First-principles data

stannite Ag2CdGeSe4 was studied in r2SCAN meta-GGA, where its volume equals 26.4 Å³/atom.
NbRh in P4/mmm (+1.6% biaxial strain in the (100) plane) was studied in DFT (PBEsol), where its volume equals 15.6 Å³/atom. In experiments on unstrained NbRh (P4/mmm), the volume is 15.38 Å³/atom (diffraction).
Within MACE-MPA-0 (machine-learned potential), B3N2P in No. 44 ((100) in-plane biaxial strain of +1.2%) is found to have a volume of 8.2 Å³/atom.
Within PET-OMat-S+D3(BJ) (machine-learned potential), Ga2Al2BAs5 in R3m (+1.5% biaxial strain in the (10-10) plane) is found to have a volume of 21.4 Å³/atom.